crystal, symmetry, case, expt., functional, remark, result
TaWMoRu, F-43m, "(001) biaxial strain, ε = +1%", -, GGA-PBE, -, cell volume per atom 16.2 Å3/atom
silica, P6_222, -, SiO2 (phase not stated): formation enthalpy -910.9 kJ/mol (298 K), DFT-LDA, -, formation energy per atom -3.14 eV/atom
monoclinic Cu6Sn5, -, "(001) biaxial strain, ε = -1.5%", -, WC, -, density of states within about 0.4 eV of the Fermi energy 0.320 states/eV per atom
LiAu2H6, P321, -, -, GGA-PBEsol, -, density 8.233 g/cm³; mean nearest-neighbor separation 1.823 Å; a-axis lattice constant 4.655 Å; unit-cell parameter c 4.374 Å; average nearest-neighbor distance at the 6-coordinate Au site 1.806 Å
HgSe, P3221, -, HgSe (F-43m): volume 27.98 Å³/atom (diffraction), PET-MAD-S 1.6 (machine-learned potential), -, cell volume per atom 28.0 Å3/atom
Pt2Au2CdGe, P-6m2, under 3 GPa, -, GGA-PBE, -, a-axis lattice constant 4.595 Å; unit-cell parameter c 5.590 Å; density 15.75 g/cm³; mean nearest-neighbor separation 2.699 Å; minimum first-shell distance around Cd 2.653 Å; maximum first-shell Cd–neighbour separation r_max 2.998 Å
MgFeTe2, P-4m2, -, -, revPBE, not the ground state, lowest Γ-point phonon frequency excluding acoustic modes (imaginary reported as negative) 57.44 cm^-1
gold(I) sulfide, Pn-3m, -, -, PBE0@PBE, -, calculated bandgap energy 3.55 eV